Heusler HfPd2Sn (Fm-3m): calculated and measured properties

Lattice constant a
- experiment: 6.527 Å (cubic MnCu2Al-type full Heusler, 300 K, powder XRD)
- calculated, r2SCAN meta-GGA: 6.56 Å